Calculated properties

| Crystal | Space group | Case | Method | Remark | Result | lab value |
|---|---|---|---|---|---|---|
| Fe₆CoNi | P4/mmm, tetragonal | - | EAM (force field) | without LO-TO splitting | ω_max(Γ) 315 cm⁻¹ | - |
| CoNi₆Cu | P4/mmm, tetragonal | +1.6% [001] uniaxial strain | GGA-PBEsol | doubtful | mean lateral strain ε_lat -0.558 % | - |
| Cu₂SnS₃ | Cc, monoclinic | -2.4% equibiaxial strain in (001) | GGA-PBE | - | computed energy band gap 0.0 eV | - |
| Pt₃Cd₃Sn₂ | Pm, monoclinic | - | MACE-MPA-0 (machine-learned potential) | doubtful: it relaxed to a cell whose proportions differ from the given one's by over 8% | bulk elastic modulus 73 GPa | - |
| Ge₆Si₅C | P3m1, trigonal | -2.4% equibiaxial strain in (112̄0) | SevenNet-0 (machine-learned potential) | - | volume per atom 20 Å^3/atom | - |
| MgGeO₃ | C2/m, monoclinic | - | TASK | - | computed energy band gap 4.6 eV | MgGeO3 (Pbca): optical gap 5.68 eV (polycrystal, 295 K, diffuse reflectance) |
| PtGeSeTe | P4/mmm, tetragonal | - | r²SCAN | - | volume per atom 21 Å^3/atom | - |
| Ag4SnIn | R3 | at 8 GPa | r²SCAN | - | N(E) within ~0.2 eV of EF 0.250 states/eV per atom | - |
| Co₃Cu | P3̄m1, trigonal | +0.75% equibiaxial strain in (112̄0) | GGA-PBEsol | - | computed energy band gap 0.0 eV | - |
| GeSi₂O₆ | C2, monoclinic | - | HSE | - | computed energy band gap 6.5 eV | - |
| LiScS₂ | R3̄m, rhombohedral | -3% equibiaxial strain in (0001) | HSE | - | computed energy band gap 2.1 eV | - |
| In4GaP4As | Cm | -1% biaxial strain in the (001) plane | GGA-PBEsol | - | harmonic mean of the directional hole effective masses 0.102 m₀; E_strained − E_unstrained 1.619 meV per atom; direction-averaged in-plane stress σip (positive for tension) -1.036 GPa | - |
| CdCl₂ | R3̄m, rhombohedral | - | PET-OMat-S+D3(BJ) (machine-learned potential) | - | volume per atom 25 Å^3/atom | volume 24.94 Å³/atom (diffraction) |
| rutile GeO2 | P42/mnm | +4.5% shear strain between [110] and [001] | GGA-PBE | - | computed energy band gap 1.2 eV | unstrained GeO2 (rutile, P42/mnm): band gap 4.68 eV |
| CdHgZnTe3 | P3m1 | - | GGA-PBE | - | E_form -0.3 eV/atom | - |
| In2PAs | R-3m | - | DFT-LDA | - | N(E) within ~0.2 eV of EF 0.538 states/eV per atom; mean Fermi speed 7.216 10⁵ m/s | - |
| Pt3IrSi4 | Pm | - | rSCAN | doubtful: it includes the strain energy of another functional's geometry | E_form -0.7 eV/atom | - |
| Ba2ScTaO6 | Amm2 | - | SevenNet-0 (machine-learned potential) | - | lowest Γ-point phonon frequency excluding acoustic modes (imaginary reported as negative) 84.32 cm⁻¹ | - |
| Na₂Mn₂Ge₂O₇ | P3̄1m, trigonal | - | PBE+U | - | E_form -2.1 eV/atom | - |
| rock-salt LiCl | - | +2.4% (110) biaxial strain, out-of-plane dimension fixed | GW (G₀W₀@PBE) | - | computed minimum direct energy gap 8.864 eV | unstrained LiCl (NaCl structure, Fm-3m): band gap 9.4 eV |
| Sc2Cl3Br3 | R3 | - | PBE+D3(BJ) | without LO-TO splitting | ω_max(Γ) 325 cm⁻¹ | - |
| InGa₂AlO₆ | R3, rhombohedral | - | SevenNet-l3i5 (machine-learned potential) | - | E_form -2.0 eV/atom | - |
| ScLuO₃ | R3̄c, rhombohedral | - | GGA-PBE | - | me* 0.66 m₀ | - |
| La₃Al₅MnO₁₄ | P321, trigonal | - | PBE+U | - | volume per atom 13 Å^3/atom | - |